Simulation summary

| formula | symmetry | functional | remark | cell volume per atom [Å³/atom] | measured |
|---|---|---|---|---|---|
| Al₃Pt₂ | P3̄m1 | PBE0 | - | 15.9 | - |
| La5Ge3 | P63/mcm | revTPSS | - | 29.7 | - |
| C40 CrSi2 | P6222 | PBEsol | - | 11.6 | volume 12.02 Å³/atom (diffraction) |
| KB₆ | Pm3̄m | optB88-vdW | - | 10.7 | - |
| Au₂Er | I4/mmm | r²SCAN+D3 | - | 19.9 | volume 19.94 Å³/atom (diffraction) |
| SiP2O7 | Pa-3 | r²SCAN+rVV10 | - | 11.1 | SiP2O7 (P21/c): volume 11.01 Å³/atom (diffraction) |
| L12 AuCu₃ | - | optB88-vdW | - | 13.5 | volume 13.08 Å³/atom (diffraction) |
| BaTm2CuO5 | Pnma | LDA | - | 12.5 | volume 13.28 Å³/atom (diffraction) |
| CePt2 | Fd-3m | r²SCAN+rVV10 | - | 19.2 | - |
| C1b NiMnSb | - | revPBE | - | 17.6 | volume 17.29 Å³/atom (diffraction) |
| Al₂Li₃ | R3̄m | optB88-vdW | - | 16.1 | - |
| TaTl₃S₄ | I4̄3m | AM05 | - | 28.5 | volume 28.20 Å³/atom (diffraction) |
| Al₂Mn₃Si₃O₁₂ garnet | - | HSE06+D3 | D3 may have made this false | 9.6 | volume 9.79 Å³/atom (261 K, diffraction) |
| B2 CsBr | - | r2SCAN | - | 40.4 | - |
| MnBaO₃ | P6₃mc | optB88-vdW | - | 13.5 | MnBaO3 (P63/mmc): volume 13.54 Å³/atom (diffraction) |
| LiSrBO3 | P21/c | r²SCAN+rVV10 | - | 11.3 | volume 11.64 Å³/atom (diffraction) |